{"formula": "ZnGa2SnN4", "sg": "Pc", "xc": "r2SCANh", "energy of formation [eV/atom]": -0.38}
{"formula": "orthorhombic Hf3GaN", "sg": "No. 63", "xc": "DFT-PBEsol", "density [g/cm³]": 12.82, "energy above competing phases [meV/atom]": -48, "states at Fermi level [per eV per atom]": 0.48}
{"formula": "rhombohedral Cu4TiSe4", "sg": "No. 160", "xc": "DFT-HSE06", "energy of formation [eV/atom]": -0.66}
{"formula": "Tl-leucite (TlAlSi2O6)", "xc": "DFT-r2SCAN", "computed least direct gap [eV]": 5.13}
{"formula": "Os8Al4Ge3Si6", "sg": "Cc", "xc": "DFT-PBEsol", "volume [Å³/atom]": 14.2}
{"formula": "tetragonal Na2W2O5N", "sg": "No. 123", "xc": "DFT-r2SCAN", "volume [Å³/atom]": 11.7}
{"formula": "hexagonal BaGe3(0001) slab", "sg": "No. 194", "xc": "DFT-r2SCAN", "work function [eV]": 3.20}
{"formula": "tetragonal BaAg2GeS4", "sg": "No. 121", "xc": "r2SCAN, averaged at 300 K, over all directions", "mean hole mass [mₑ]": 0.59}
{"formula": "tetragonal Mg2Fe3GeSi2N8", "sg": "No. 81", "xc": "DFT-r2SCAN", "density [g/cm³]": 4.33, "energy above competing phases [meV/atom]": 80, "cohesive energy [eV/atom]": 4.99, "states at Fermi level [per eV per atom]": 0.45}
{"formula": "HfRu2Ir2Ga3", "sg": "R3m", "xc": "r2SCAN+rVV10", "net moment [μB/atom]": 0.00}
{"formula": "tetragonal MgTiTeO6", "sg": "No. 102", "xc": "r2SCAN+U", "shear modulus [GPa]": 103, "Young's modulus [GPa]": 261}
{"formula": "hübnerite (MnWO4)", "case": "gap: HSE06, wavelength: 193, thickness: 500", "xc": "r2SCAN with independent particles and HSE06's gap", "spread of the onset of absorption between polarisations [eV]": 0.09, "absorption coefficient at 193 nm [per μm]": 56.76, "limiting solar efficiency of a film 500 nm thick [%]": 0.7, "electronic permittivity by independent particles": 5.06, "Abbe number": 16.3, "experimental value": "electronic permittivity 5.48 (monoclinic wolframite-type, single crystal, along b, 10 K, polarized infrared reflectivity)"}
{"formula": "MgZnGe2As4", "sg": "I-4", "xc": "r2SCAN+rVV10", "shear modulus [GPa]": 35, "Young's modulus [GPa]": 89}
{"formula": "Na4ZnGa12P10", "sg": "I-43m", "xc": "DFT-HSE06", "computed least direct gap [eV]": 1.37}
{"formula": "orthorhombic BeZn8As6", "sg": "No. 51", "xc": "DFT-r2SCAN", "net moment [μB/atom]": 0.00}
{"formula": "trigonal Pr2HfAs2F4", "sg": "No. 164", "xc": "mBJ", "remark": "4f levels left out", "computed excess of the least direct gap over the band gap in mBJ [eV]": 0.77}
{"formula": "MgFeGe", "sg": "P4/nmm", "xc": "DFT-r2SCAN", "density [g/cm³]": 5.28, "energy above competing phases [meV/atom]": 43, "cohesive energy [eV/atom]": 3.58, "states at Fermi level [per eV per atom]": 0.41}
{"formula": "Na2PdC4", "sg": "C2/m", "xc": "DFT-HSE06", "volume [Å³/atom]": 15.6}
{"formula": "tetragonal Sc4AsSe3(100) slab", "sg": "No. 139", "xc": "DFT-r2SCAN", "work function [eV]": 3.05}
{"formula": "trigonal HfNb5Mo6", "sg": "No. 164", "xc": "DFT-PBEsol", "shear modulus [GPa]": 70, "Young's modulus [GPa]": 191}
{"formula": "hexagonal Sr3(BO3)P(10-12) slab", "sg": "No. 194", "xc": "DFT-r2SCAN", "remark": "may be polar", "surface energy [J/m2]": 1.35}
{"formula": "c-BAs", "xc": "DFT-r2SCAN", "bulk modulus [GPa]": 141, "experimental value": "bulk modulus 148 GPa (cubic)"}
{"formula": "Mg2GeO4", "sg": "Fd-3m", "case": "temperature: 150", "xc": "Boltzmann equation in r2SCAN", "mean lattice thermal conductivity at 150 K by the Boltzmann equation in r2SCAN [W/(m K)]": 104.27, "lattice thermal conductivity in its worst direction at 150 K by the Boltzmann equation in r2SCAN [W/(m K)]": 104.27, "ratio of the best direction's lattice thermal conductivity to the worst's at 150 K by the Boltzmann equation in r2SCAN": 1.00, "mean width of the phonons, as a share of their frequency, at 150 K by the Boltzmann equation in r2SCAN [%]": 0.24, "share of the lattice thermal conductivity that is tunnelling between modes at 150 K by the Boltzmann equation in r2SCAN [%]": 0.52}
{"formula": "orthorhombic TlAu3S2(110) slab", "sg": "No. 46", "xc": "DFT-r2SCAN", "surface energy [J/m2]": 0.52}